Simulation summary

We ran DFT (r2SCAN) on ZrIn [P4/mmm] and found that its volume per atom is 21.9 Å³ per atom.
Measurements on NaSbTe2 (alloy, Fm-3m) find a band gap of 0.47 eV. We ran hybrid DFT (HSE06) on NaSbTe2 [R-3m] and found that its calculated band gap Eg is 1.17 eV.
In experiments on P2Te2O9 (Cc), the band gap is 4.3 eV. We ran hybrid DFT (HSE06) on P2Te2O9 [Cc] and found that its calculated band gap Eg is 5.17 eV.
We ran DFT (r2SCAN) on Ta5Ga3B [P63/mcm] and found that its density is 13.59 g/cm3, its energy above the lowest-energy combination of other phases is -28 meV/atom, its atomization energy per atom is 6.55 eV/atom and its N(EF) is 0.24 per eV per atom.
When Mn3(SeO3)4 [P-1] is calculated with r2SCAN+U+rVV10, the compression modulus is 29 GPa.
When the (10-12) face of ZrGe2O6 [P-31m] is calculated with r2SCAN+rVV10, the surface formation energy is 1.63 J/m2.
We ran Boltzmann transport with scattering in proportion to the density of states (r2SCAN's bands fitted to HSE06's, with spin-orbit coupling) on ordered MgTe0.8S0.2 [I-4] (temperature: 600, bands: hse06, doping: 20) and found that its Seebeck coefficient at 600 K and an electron concentration of 10²⁰ cm⁻³ with a scattering rate proportional to the density of states is 2 μV/K and its S (p = 10²⁰ cm⁻³, T = 600 K, τ⁻¹ ∝ DOS) is 212 μV/K.
When the (101) face of MgSn [P4/mmm] is calculated with DFT (r2SCAN), the electron work function is 3.89 eV.
When dolomite-type BaTi(BO3)2 (temperature: 300, mass of: Ba, mass: 87.6) is calculated with Boltzmann equation in PET-MAD, on a structure that the potential relaxed and DFT didn't, with Ba's mass set to 87.6, the phonon ⟨Γ/ω⟩ at room temperature (MLIP, BTE, modified mass for one element) is 12.74 %.
When K2NiF4-type Sr2FeO4 is calculated with DFT (r2SCAN), the density is 5.37 g/cm3, the energy above the lowest-energy combination of other phases is -22 meV/atom, the atomization energy per atom is 5.33 eV/atom and the N(EF) is 0.11 per eV per atom.
We ran HSE06+D3 on CCl2F2 [Fdd2] and found that its volume per atom is 20.6 Å³ per atom.
We ran r2SCAN with spin-orbit coupling on BiPtSe [P213] and found that its r2SCAN mean spin splitting at EF is 60 meV.